DFT results

DFT (r2SCAN) gives CaLa2Bi2 (space group Pnma, No. 62) (non-spin-polarized) a mean atomic volume of 37 A^3/atom. DFT (r2SCAN) predicts that Ba2CeTa2N6 (space group I4/mmm) has a mean atomic volume of 16 A^3/atom. r2SCAN+rVV10 gives RbCuTe (space group P4/nmm, No. 129) a mean atomic volume of 29 A^3/atom. OFR2 gives V3Rh5 (space group Amm2, No. 38) a mean atomic volume of 13 A^3/atom. DFT (r2SCAN) predicts that Fe5Ga3Ge2 (space group Cmcm, No. 63) has a mean atomic volume of 14 A^3/atom. DFT (r2SCAN) gives TlBi2F7 (space group P21/c, No. 14) a mean atomic volume of 17 A^3/atom. When Ca2Mn3O8 (C2/m) is measured, the volume is 11.53 Å³/atom (diffraction). hybrid DFT (HSE06) gives Ca2Mn3O8 (space group C2/m, No. 12) a mean atomic volume of 11 A^3/atom. DFT (r2SCAN) predicts that wurtzite-derived Mg2SbN3 (space group Cmc21, No. 36) has a mean atomic volume of 14 A^3/atom.